Computed values

Hf₅Cu₂S₁₂ (R3̄m, no. 166)
functional: r2SCAN
V/N: 22.4 Å³ per atom

NbTcSb (F-43m)
functional: PBE
V/N: 20.3 Å³ per atom

Co₂Y₂I (R3̄m, no. 166)
functional: r2SCAN
V/N: 23.7 Å³ per atom

SrKPSe₄ (P2₁/m, no. 11)
functional: r2SCAN+rVV10
V/N: 29.1 Å³ per atom

AuPtZr (I4mm, no. 107)
functional: r2SCAN+rVV10
V/N: 17.9 Å³ per atom

CeLi₂N₂ (P3̄m1, no. 164)
functional: r2SCAN+rVV10
V/N: 11.9 Å³ per atom

MgTlCl₃ (Pnma, no. 62)
functional: r2SCAN
V/N: 26.0 Å³ per atom

Mo₆LuSe₈ (R3̄, no. 148)
functional: r2SCAN
V/N: 20.4 Å³ per atom

InYBaTe₄ (Pnma, no. 62)
functional: r2SCAN+rVV10
V/N: 34.3 Å³ per atom

PtK₂H₄ (P4₂/mnm, no. 136)
functional: r2SCAN
V/N: 18.0 Å³ per atom

WO₃ (P2₁/c, no. 14)
functional: r2SCAN+rVV10
V/N: 12.7 Å³ per atom
experimental value: WO3 (P4/nmm): volume 13.83 Å³/atom (diffraction)

ZrRhSb (F-43m)
functional: r2SCAN+rVV10
V/N: 20.6 Å³ per atom

fluorite-type NbH2 (Fm-3m)
functional: r2SCAN+rVV10
V/N: 7.8 Å³ per atom
experimental value: volume 7.92 Å³/atom (diffraction)

LiGaI2 (I41/amd)
functional: r2SCAN+rVV10
V/N: 31.0 Å³ per atom

YLi₃Sb₂ (P3̄m1, no. 164)
functional: r2SCAN+rVV10
V/N: 21.1 Å³ per atom

TaRhSb (Pnma)
functional: PBEsol
V/N: 17.2 Å³ per atom

Ta2SeS2 (R3m)
functional: r2SCAN+rVV10
V/N: 18.3 Å³ per atom

HfH₂P₂O₆ (P3̄m1, no. 164)
functional: r2SCAN
V/N: 13.0 Å³ per atom

Ti₃N₂ (I4/mmm, no. 139)
functional: r2SCAN
V/N: 11.2 Å³ per atom

BaPo (Fm-3m)
functional: r2SCAN+rVV10
V/N: 45.6 Å³ per atom

Ga₂RuAc (Cmcm, no. 63)
functional: r2SCAN
V/N: 21.4 Å³ per atom

Ga₂Re₃ (P3̄m1, no. 164)
functional: r2SCAN
V/N: 15.0 Å³ per atom

PtTaSi (Pnma, no. 62)
functional: r2SCAN+rVV10
V/N: 15.0 Å³ per atom

Bi₂PdLa (P4/nmm, no. 129)
functional: r2SCAN
V/N: 27.6 Å³ per atom